Calculated properties

We ran LDA on a sheet of PbSe (lead selenide) [Cmcm, orthorhombic] (1 layer) and found that its cleavage energy is 0.48 J/m². When V<sub>Nb</sub><sup>×</sup> in TaNbS<sub>3</sub>Se [P3m1, trigonal] (24-atom cell, from the pure elements) is calculated with PBE+D3(BJ), the formation energy E<sub>f</sub> is 5.94 eV. We ran optB88-vdW on TiCrO<sub>4</sub> [Cmmm, orthorhombic] and found that its DOS within ~0.2 eV of E<sub>F</sub> is 0.267 states/eV per atom, its spin polarization near the Fermi level is 100 % and its maximum spin magnetic moment on a single atom is 1.968 Bohr magnetons. We ran PBEsol on chalcopyrite zinc germanium phosphide(110) surface (7.7 Å film) and found that its ⟨d<sub>NN</sub>⟩ is 2.301 angstrom, its geometric slab thickness excluding atomic radii is 6.437 angstrom and its minimum interatomic distance is 2.236 angstrom. We ran PBE on Sb<sub>Cd</sub> in fluorite cadmium fluoride (1 in 8) and found that its a-axis lattice constant is 5.543 angstrom, its avg. dopant–NN distance (8 neighbors) is 2.334 angstrom and its lattice volume change on a per-atom basis is 3.514 %. When Mn<sub>Sc</sub> (site 1 of 2) in Sc<sub>2</sub>PbSnO<sub>6</sub> [R3, rhombohedral] (1 in 6) is calculated with r2SCAN (remark: doubtful: it includes the strain energy of another functional's geometry), the substitution energy E<sub>sub</sub> is 5.24 eV. We ran PBEsol on t-zirconia(100) surface (3.6 Å film) and found that its conduction band minimum below the vacuum level is 2.77 eV. As measured, ZrO2 (phase not stated) has an electron affinity of 2.07 eV. We ran PBE on Cd substituting for In in InF3 [R-3c] (1 in 8) (remark: doubtful) and found that its net spin magnetization integrated over the cell is 1 Bohr magnetons and its maximum spin magnetic moment on a single atom is 0.140 Bohr magnetons. When LiNiSSe [P3m1, trigonal] is calculated with PBE (remark: doubtful: it includes the strain energy of another functional's geometry), the E<sub>f</sub> is -0.59 eV atom⁻¹. When RuAl<sub>2</sub>(110) surface [I4/mmm, tetragonal] (4.5 Å film) is calculated with LDA (remark: doubtful: it includes the strain energy of another functional's geometry), the γ<sub>surf</sub> is 2.22 J/m². We ran PBEsol on the (10-10) surface of Nb2C [P-3m1] (13.5 Å film) and found that its computed band-gap energy is 0.00 eV. Experimentally, bulk NbC0.5 (alloy, orthorhombic) has a band gap of 0 eV (a metal, no gap). When Mo<sub>Nb</sub> in D022 NbGa<sub>3</sub> (20% Mo) is calculated with r2SCAN, the DOS within ~0.4 eV of E<sub>F</sub> is 0.211 states/eV per atom. We ran PBEsol on Pd<sub>5</sub>PtGe<sub>3</sub> [Amm2, orthorhombic] and found that its a-axis lattice constant is 3.485 angstrom, its b-axis length is 11.51 angstrom, its c is 6.660 angstrom, its theoretical density is 11.75 g/cm3, its ⟨d<sub>NN</sub>⟩ is 2.515 angstrom and its minimum interatomic distance is 2.461 angstrom. When LiNbO3-type lithium tantalate is calculated with PBEsol, the mean atomic volume is 10.6 Å³ per atom. Experimentally, it has a volume of 10.57 Å³/atom (293 K, diffraction). When cattierite (cobalt disulfide) is calculated with HSEsol, the computed band-gap energy is 0.00 eV. When CoS2 (Pa-3) is measured, the band gap is 0 eV (a metal, no gap). When HfZr<sub>2</sub>TiN<sub>2</sub>(010) surface [Amm2, orthorhombic] (7.7 Å film) is calculated with vdW-DF-C09, the vacuum work function is 2.79 eV. We ran PBEsol on the (110) surface plane of HfZrO<sub>4</sub> (HZO) [I4<sub>1</sub>/a, tetragonal] (3.6 Å film) and found that its conduction band minimum below the vacuum level is 2.44 eV. We ran HSE06+D3(BJ) on chalcopyrite copper gallium diselenide and found that its computed minimum direct band gap is 1.367 eV. As measured, it has a band gap of 1.73 eV (chalcopyrite, low temperature). When baddeleyite-type titanium dioxide(001) surface [P2<sub>1</sub>/c, monoclinic] (9.9 Å film) is calculated with PBEsol, the conduction band minimum below the vacuum level is 4.95 eV. Experimentally, TiO2 (phase not stated) has an electron affinity of 3.9 eV. We ran PBEsol on the (010) surface of Fe2Co2PtNi [Amm2] (5.5 Å film) and found that its ⟨d<sub>NN</sub>⟩ is 2.467 angstrom, its geometric slab thickness excluding atomic radii is 3.701 angstrom and its minimum interatomic distance is 2.416 angstrom. We ran EAM (force field) on Al<sub>2</sub>Cu(100) surface [C2/m, monoclinic] (8.0 Å film) and found that its γ<sub>surf</sub> is 1.38 J/m². We ran MACE-MPA-0 (machine-learned potential) on CSi<sub>7</sub> [Pm, monoclinic] and found that its mean atomic volume is 17.5 Å³ per atom. We ran LDA on Sn<sub>4</sub>Se<sub>7</sub>S [P1, triclinic] and found that its mean atomic volume is 28.3 Å³ per atom. When TiCrH(010) surface [Amm2, orthorhombic] (6.4 Å film) is calculated with PBE (remark: doubtful), the DOS within ~0.2 eV of E<sub>F</sub> is 0.990 states/eV per atom.